DFT results

At the BEEF-vdW level, Cr3WTi2C6 (chromium tungsten titanium carbide) (C2/m, no. 12) (-3% uniaxial strain along [010]) shows a density of states within about 0.4 eV of the Fermi energy of 0.568 states/eV per atom, a degree of spin polarisation around E_F of 34.38 % and a maximum local spin moment of 1.601 μB. According to rVV10, C4Cl3CoO4Ge (R3, no. 146) has an electron effective mass of 2.38 mₑ. According to r²SCAN, Zr2Ti3Ge4 (zirconium titanium germanide) (P21/c, no. 14) (at 8 GPa) has a unit-cell parameter a of 6.829 Å, a cell parameter along the b axis of 6.818 Å, a length of lattice vector c of 6.666 Å, a mass density of 7.012 g/cc, a ⟨d_NN⟩ of 2.557 Å and a minimum distance from Ti to its nearest neighbors of 2.499 Å. At the HSE06 level, Sc4SnAsTe2 (P2/m) shows an atomic volume of 24 A^3/atom. According to PBEsol, K2CuAuI6 (potassium copper gold iodide) (I4/mmm, no. 139) (remark: doubtful: two programs disagree under PBEsol) has a reflectance (589 nm) of 15.81 %, a n at 589 nm of 1.800 and an absorption index k at 589 nm of 0.844. At the LDA (VWN) level, NaAgO2 (sodium silver oxide) (Pmmm, no. 47) (remark: doubtful: the gap is so narrow that the bands may be inverted) shows an electron effective mass of 0.58 mₑ. Measurements on CaSi2 (Cc type, tetragonal) find a band gap of 0 eV (a metal, no gap). At the HSE06 level, calcium disilicide (P42/mnm, no. 136) shows a computed bandgap energy of 0.0 eV. At the PBEsol level, EuLiTeF (P4/nmm, no. 129) shows a Hill shear modulus of 26.84 GPa, a polycrystalline Young's modulus (Hill) of 66.93 GPa, a C11 of 85.18 GPa, a C12 of 20.76 GPa, a C13 of 31.40 GPa and a C33 of 60.70 GPa. At the AK13 level, Hf2FePtSb2 (hafnium iron platinum antimonide) (I-42d, no. 122) (-1.2% biaxial strain in the (001) plane) (remark: doubtful) shows an electron effective mass of 2.19 mₑ. At the GFN1-xTB (tight binding) level, Pb2Si11C (Imm2, no. 44) shows a density of states within about 0.4 eV of the Fermi energy of 0.217 states/eV per atom. At the TPSS level, SrRhO3 (P63/mmc) (remark: doubtful) shows an absorption index k at 193 nm of 1.300. Experiment gives HgSe (F-43m) a volume of 28.15 Å³/atom (diffraction). According to Stillinger-Weber (force field), zinc-blende HgSe (F-43m) has an atomic volume of 28 A^3/atom. According to HSE06, CaB4O7 (Cmcm) has a computed bandgap energy of 8.6 eV. At the PET-MAD-S 1.6+D3(BJ) (machine-learned potential) level, LiCdBr3 (C2/m) shows a lowest optical phonon frequency at Γ (imaginary shown as negative) of 21.09 cm⁻¹. At the HISS level, ScYAsSb (R3m, no. 160) shows a computed bandgap energy of 0.0 eV. At the rSCAN level, BaSr2Ag3O6 (barium strontium silver oxide) (C2/m, no. 12) (remark: doubtful: it includes the strain energy of another functional's geometry) shows a formation energy of -1.7 eV per atom. According to PBEsol, the Nb-Al compound NbAl6 (C2/m, no. 12) (-1.6% uniaxial strain along [001]) has an atomic volume of 16 A^3/atom. At the r²SCAN level, the Au-Cu-Pd-Sn compound Au2CuPd7Sn2 (Cm, no. 8) shows a mean bond length between the Cu site and its 12 nearest neighbours of 2.789 Å. According to WC, TiPdSi2 (P4/mmm) (+2% biaxial strain in the (001) plane) has a density of states within about 0.2 eV of the Fermi energy of 0.487 states/eV per atom. At the PBEsol level, the Ba-Ca-Zn-Ga compound BaCa2Zn2Ga2 (R-3m, no. 166) shows a density of states within about 0.2 eV of the Fermi energy of 0.489 states/eV per atom. According to r2SCAN+D3(BJ), arsenic trifluoride (Ama2, no. 40) has a median energy of optical transitions of 9.928 eV. At the rev-vdW-DF2 level, Mo3VSe3Te5 (P3m1) shows an atomic volume of 23 A^3/atom. According to r²SCAN, Sc3Te4 (I-43d) (on the lattice of Np3Te4) has a density of states within about 0.4 eV of the Fermi energy of 1.157 states/eV per atom. According to HSE06, B2 CoGa (Pm-3m) (+3.6% uniaxial strain along [001]) has a density of states within about 0.2 eV of the Fermi energy of 0.355 states/eV per atom and an average Fermi velocity of 3.228 10⁵ m/s. At the r²SCAN level, ordered HgSe0.25S0.75 (Cmmm, no. 65) shows an atomic volume of 22 A^3/atom. According to PBEsol, the Ba-Ir-Sn compound BaIrSn (P4/nmm, no. 129) (on the lattice of BaIrGe) has a density of states within about 0.2 eV of the Fermi energy of 0.842 states/eV per atom. At the HSE06 level, the Pd-Sn compound Pd2Sn3 (P63/mmc, no. 194) shows a formation energy of -0.5 eV per atom. At the HSE06 level, Ga5Al2N7 (gallium aluminum nitride) (Imm2, no. 44) (Imm2 order with 43% unlike pairs) (remark: doubtful: it includes the strain energy of another functional's geometry) shows a relative energy taking the Imm2 atomic ordering with 29% unlike-species pairs as zero of -1.113 meV per atom. At the r²SCAN level, ordered Ru3Al2.5Ga1.5 (Pm, no. 6) shows a density of states within about 0.4 eV of the Fermi energy of 0.482 states/eV per atom. At the RPA@r2SCAN level, B5N4P (Imm2, no. 44) shows a formation energy of -0.8 eV per atom. At the HSEsol level, HfZrVTe6 (hafnium zirconium vanadium telluride) (Cm, no. 8) (spins alternating (110) planes) shows a maximum local spin moment of 2.027 μB. According to HSE06, CdHg3MgSe5 (cadmium mercury magnesium selenide) (C222, no. 21) has a mass density of 6.546 g/cc, a ⟨d_NN⟩ of 2.626 Å, a unit-cell parameter a of 6.135 Å, a cell parameter along the b axis of 30.56 Å and a length of lattice vector c of 6.133 Å.